Calculated properties

According to rVV10, C17Fe5NiO16 in P-1 has a formation enthalpy of -0.76 eV per atom.

At the HSE06 level, SrRh₂SiGe in Fmm2 (atomic ordering with Fmm2 symmetry) (remark: doubtful: it includes the strain energy of another functional's geometry) shows a formation enthalpy of -1.00 eV per atom.

According to PBEsol+DMFT, Na₂SiMoN₄ in I4̄ (+4.5% (001) biaxial strain, out-of-plane dimension fixed) has a maximum long-time d-shell magnetic moment in the paramagnetic phase of 0.036 μB and a largest instantaneous d-electron local moment of 1.654 μB.

According to PBEsol+DMFT, Ti₄Pt₂Si₃Ge in Amm2 has a maximum long-time d-shell magnetic moment in the paramagnetic phase of 0.174 μB, a largest instantaneous d-electron local moment of 1.655 μB and a quasiparticle mass enhancement of 1.198.

At the ωB97X level, SrMnSO₆ in P312 shows a net magnetization of 0.33 Bohr magnetons per atom.

At the LDA level, CdGeCl₄ in C2/m shows a hole eff. mass (directional harmonic avg.) of 1.303 m0.

According to GAM, AgTlMnTe₂ in F222 (remark: doubtful: it includes the strain energy of another functional's geometry) has a formation enthalpy of -0.10 eV per atom.

At the PET-OMat-S (machine-learned potential) level, Hf₄CuAl in P4/mmm shows a B0 of 109 GPa.

At the r2SCAN level, RuCo2NiAl2 in P3m1 (at 2.5 GPa) shows a net magnetization of 0.41 Bohr magnetons per atom.

According to HSE06, ZrSnPt2Se8 in P1 (+1% biaxial strain in the (001) plane) has a computed VBM–CBM gap of 1.13 eV.

At the HSE06 level, Sr₃As₂ in P3̄m1 shows an electron effective mass m* of 0.42 m0.

According to r2SCAN, Mn₅Os in Amm2 has a density of states N(E) averaged over approximately EF ± 0.2 eV of 1.162 states/eV per atom.

At the PBEsol level, FeGa2Al6 in P-62m shows a B0 of 91 GPa.

At the MACE-MPA-0 (machine-learned potential) level, Mn₃Ge in Pm3̄n (at the lattice parameters of Mo₃Ge) shows a B0 of 18 GPa. As measured, unstrained Mn3Ge (hexagonal, P63/mmc) has a bulk modulus of 66 GPa (resonant ultrasound spectroscopy).

At the PBEsol level, Cu2SiSe4 in I-42m (+0.8% biaxial strain in the (110) plane) shows a density of states N(E) averaged over approximately EF ± 0.2 eV of 0.731 states/eV per atom, a strain energy Es of 0.501 meV per atom and a ⟨σ∥⟩ (tension positive) of 0.509 GPa.

At the rVV10 level, FeCo₄Pt in P6/mmm shows a net magnetization of 1.64 Bohr magnetons per atom.